Calculated properties

Measurements on RhTe2 (Pa-3) find a volume of 22.27 Å³/atom (diffraction). Within DFT (LDA), CdI2-type RhTe<sub>2</sub> is found to have a volume of 23.0 Å³/atom.
Within HSE06@PBE, an ultrathin sheet of Sb<sub>2</sub>Te<sub>3</sub> is found to have a calculated band gap of 1.05 eV.
hexagonal ordered Na<sub>0.75</sub>Li<sub>0.25</sub>S (space group P-6m2) (uniaxial strain ε = -2% along [0001]) was studied in DFT-PBEsol, where its mean transverse strain equals 0.323 %.
Mo2S3Te (space group P3m1) (-1.5% biaxial strain in the (0001) plane) was studied in r²SCAN+D3(BJ), where its volume equals 19.0 Å³/atom.
When LaAlO3 (Pm-3m) is measured, the volume is 11.08 Å³/atom (diffraction). cubic LaAlO3 (space group Pm-3m) was studied in CHGNet 0.3.0 (machine-learned potential), where its volume equals 11.1 Å³/atom.
Within DFT (r2SCAN), tetragonal ScLuY<sub>2</sub>O<sub>6</sub> (space group I-42m) is found to have a volume of 14.1 Å³/atom.
Within DFT-PBE, monoclinic Cu<sub>2</sub>BiSbS<sub>4</sub> (space group P2<sub>1</sub>/m) (uniaxial strain ε = -1.2% along [010]) is found to have a volume of 21.8 Å³/atom.
orthorhombic Mn<sub>2</sub>Co<sub>3</sub>Ni<sub>3</sub> (space group Pmm2) (+6.75% shear deformation between [100] and [001]) was studied in MEAM (force field), where its energy relative to the unstrained cell equals 14.14 meV/atom and its shear stress equals 5.981 GPa.
Within DFT (r2SCAN), orthorhombic BaPbTi<sub>2</sub>O<sub>6</sub> (space group Pmm2) (remark: doubtful: it relaxed to a cell whose proportions differ from the given one's by over 8%) is found to have a mean electron effective mass of 0.75 m_e.
tetragonal Ba<sub>3</sub>ZrTi<sub>2</sub>O<sub>9</sub> (space group P4/mmm) (ε<sub>biax</sub> = -3% in the (100) plane) was studied in rigid-ion Morse (force field), where its volume equals 13.1 Å³/atom.
Within LDA+SOC, rhombohedral GaSnB<sub>2</sub> (space group R-3m) (at a pressure of 7.5 GPa) is found to have a volume of 12.2 Å³/atom.
Within PET-MAD-S 1.6 (machine-learned potential), AgInTe2 (space group R3m) is found to have a shear modulus (Hill average) of 8.97 GPa, a Young's modulus (Hill average) of 24.91 GPa, an elastic constant C11 of 59.49 GPa, an elastic constant C12 of 35.06 GPa, an elastic constant C13 of 23.73 GPa and an elastic constant C33 of 52.45 GPa.
rhombohedral CsCoCl<sub>3</sub> (space group R-3m) (in the unit cell of CsMnCl<sub>3</sub>) was studied in DFT-PBEsol, where its mean distance to the nearest neighbour equals 2.654 Å and its mean distance from the Co site to its 6 nearest neighbours equals 2.448 Å.
cubic W<sub>3</sub>Sb<sub>7</sub> (space group Im-3m) was studied in DFT-PBEsol, where its formation energy equals 0.14 eV/atom.
rhombohedral CdSnAs<sub>2</sub> (space group R-3m) was studied in DFT-PBE, where its density of states within about 0.2 eV of the Fermi level equals 0.548 states/eV per atom and its mean Fermi velocity equals 7.751 10⁵ m/s.
rhombohedral ordered AlAs<sub>0.5</sub>Sb<sub>0.5</sub> (space group R3m) (ε<sub>biax</sub> = +0.8% in the (10-10) plane) was studied in DFT (LDA), where its volume equals 25.6 Å³/atom.
Within DFT-PBE, orthorhombic TiPtSi (space group Pnma) is found to have a longest distance from Ti to its first shell of neighbours of 3.377 Å.
ilmenite-type ZnGeO3 (space group R-3) (at 1.5 GPa) was studied in rigid-ion Morse (force field), where its volume equals 9.7 Å³/atom.
Within MACE-MPA-0 (machine-learned potential), tetragonal ordered Hf<sub>0.4</sub>Zr<sub>0.6</sub>O<sub>2</sub> (space group I4/mmm) (ε<sub>biax</sub> = +2% in the (001) plane) is found to have an energy relative to the unstrained cell of 16.02 meV/atom and a mean in-plane stress, positive in tension of 11.09 GPa.
SrCdO₂ (space group P4/mmm, no. 123) was studied in DFT (LDA), where its calculated band gap equals 0.00 eV.
orthorhombic ordered Sn<sub>0.25</sub>Si<sub>0.75</sub>O<sub>2</sub> (space group Cmmm) (+2.25% shear deformation between [010] and [001]) was studied in HSE06@PBE, where its calculated smallest direct gap equals 5.494 eV.
Within DFT-PBE, thulium nickel borocarbide (TmNi₂B₂C) (space group No. 139) is found to have a volume of 10.8 Å³/atom.
orthorhombic MnFePtNi (space group Pmm2) (-1.5% (001) biaxial strain, out-of-plane dimension fixed) was studied in DFT-PBE, where its density of states within about 0.4 eV of the Fermi level equals 0.979 states/eV per atom, its largest spin moment on one atom equals 3.432 μB, its energy relative to the unstrained cell equals 8.001 meV/atom and its mean in-plane stress, positive in tension equals -6.352 GPa.
GdGa3O6 (space group Cm) (+2.4% biaxial strain in the (001) plane) was studied in DFT-PBE, where its lattice constant a equals 13.21 Å, its lattice constant b equals 3.346 Å, its lattice constant c equals 6.048 Å, its density equals 5.879 g/cm³, its mean distance to the nearest neighbour equals 1.933 Å and its shortest distance from O to its first shell of neighbours equals 1.831 Å.
α-Li<sub>3</sub>N (uniaxial strain ε = +1% along [0001]) was studied in BLYP, where its energy relative to the unstrained cell equals 0.465 meV/atom and its uniaxial stress, positive in tension equals 1.399 GPa.
Measurements on PtSi (Pnma) find a volume of 14.95 Å³/atom (diffraction). cubic PtSi (space group P2<sub>1</sub>3) was studied in DFT-PBEsol, where its volume equals 14.7 Å³/atom.
Fe2PtPd5 (space group P4/mmm) was studied in PET-OMat-S (machine-learned potential), where its bulk modulus equals 154 GPa.
trigonal InGaNAs (space group P3m1) (ε<sub>biax</sub> = +2.4% in the (0001) plane) was studied in PET-MAD-S 1.6 (machine-learned potential), where its energy relative to the unstrained cell equals 6.372 meV/atom and its mean in-plane stress, positive in tension equals 2.280 GPa.
tetragonal ordered Ga<sub>0.2</sub>Al<sub>0.8</sub>As (space group I-4) (in the unit cell of GaAl<sub>4</sub>P<sub>5</sub>) was studied in AM05, where its calculated smallest direct gap equals 1.889 eV.
Within r²SCAN+D4, rhombohedral LiHF<sub>2</sub> (space group R-3m) is found to have a volume of 8.2 Å³/atom.
Within DFT-PBEsol, tetragonal Ba<sub>2</sub>FeNbO<sub>6</sub> (space group P4/mmm) (uniaxial strain ε = +3.6% along [001]) (remark: not the ground state) is found to have a net magnetic moment of 0.39 μB/atom.
Within MACE-MPA-0 (machine-learned potential), monoclinic ordered Hf<sub>0.5</sub>Zr<sub>0.5</sub>O<sub>2</sub> (space group P2<sub>1</sub>/c) is found to have an energy relative to the Pmmn structure of -11.00 meV/atom.